Simulation summary

cubic CsPbCl3 in Pm-3m | an optimally tuned hybrid (PBE-based, with a spin-orbit correction) | calculated E$_g$,dir − E$_g$,fund (OT hybrid functional): 0.00 eV
EuAgIn in Imm2 | r²SCAN | bulk modulus B: 49 GPa
Cu2ReO3(CN)3 in R3 | r²SCAN | cell volume per atom: 17.6 Å3/atom
Nb$_4$O$_5$I$_8$ in C2 | HSE06+D3 | cell volume per atom: 25.9 Å3/atom
K2NiF4-type rubidium tetrafluorozincate, start: r²SCAN | GW (G₀W₀@r²SCAN) | calculated band gap: 8.65 eV
CaPdPb in P-62m | r²SCAN | density: 8.39 g cm⁻³ | energy relative to competing phases: 7 meV atom⁻¹ | crystal binding energy relative to isolated atoms: 3.69 eV/atom | total density of states (TDOS) at E$_F$: 0.44 per eV per atom
InSeF in R3m | r²SCAN+rVV10 | net magnetic moment μ: 0.00 Bohr magnetons per atom
K$_2$Na$_3$Mn$_2$I$_9$ in R3 | r²SCAN | cell volume per atom: 45.5 Å3/atom
Ca$_3$AlP$_3$ in Pnma | HSE | calculated band gap: 1.53 eV
wurtzite-derived Zn$_3$MoN$_4$ | r²SCAN+rVV10 | cell volume per atom: 12.0 Å3/atom [experimental value: volume = 12.33 Å³/atom (295 K, diffraction)]
RbClF$_2$ in I4/mcm | r²SCAN+rVV10 | heat of formation: -1.84 eV/atom
CdZn$_3$Se$_4$ in P-43m | r²SCAN | density: 5.36 g cm⁻³ | crystal binding energy relative to isolated atoms: 2.76 eV/atom
manganese diiodide (MnI$_2$) in R-3m | r²SCAN+rVV10 | largest local moment: 4.53 μB | spontaneous magnetization: 0.00 T | energy by which FM order is favored over the best competing order: -5 meV per magnetic atom [experimental value: MnI2 (CdI2 type, P-3m1): ordered moment = 4.6 μB (for Mn, helimagnetic phase)]
HoMn$_3$N$_3$ in Cm | r²SCAN | density: 7.12 g cm⁻³ | energy relative to competing phases: 128 meV atom⁻¹ | total density of states (TDOS) at E$_F$: 0.17 per eV per atom
Y$_2$Bi$_3$O$_6$I$_3$ in Fmm2 | r²SCAN+D4 | heat of formation: -1.96 eV/atom
ThICl3 in I213 | GGA-PBE | net magnetic moment μ: 0.00 Bohr magnetons per atom
NaCuTiF$_7$ in Imma, element: Na | r²SCAN | energy above hull after full Na removal: 48 meV atom⁻¹
PdSe$_2$Br$_6$ in P-1 | r²SCAN+rVV10 | cell volume per atom: 30.1 Å3/atom
Mg2RhB2 in Immm | r²SCAN | net magnetic moment μ: 0.00 Bohr magnetons per atom
Sr$_2$C$_3$ON$_4$(CO$_3$) in P1 | r²SCAN | density: 3.29 g cm⁻³ | energy relative to competing phases: 66 meV atom⁻¹ | crystal binding energy relative to isolated atoms: 5.91 eV/atom
TlBi2O4Br in P4/mmm | vdW-DF-cx | density: 9.22 g cm⁻³ | energy relative to competing phases: -1 meV atom⁻¹
TlI$_7$ in Pba2 | HSE | calculated direct band gap: 1.37 eV
AgCoF3 in R-3c, start: HSE06 | spin-polarised G₀W₀@HSE06 (with PBE+U's spin-orbit coupling added) | HSE06+G0W0 band gap with spin-orbit coupling: 4.51 eV | exchange splitting of the conduction band minimum from G0W0 on top of HSE06 including spin-orbit coupling: 0.00 eV | E(lowest empty d) − E$_{CBM}$ (G₀W₀/HSE06 + SOC): 3.05 eV
Rb$_4$Cr$_3$Cl$_{10}$ in P-1 | r²SCAN+U+rVV10 (remark: the magnetic order is undecided) | largest local moment: 3.45 μB | spontaneous magnetization: 0.10 T | energy by which FM order is favored over the best competing order: -2 meV per magnetic atom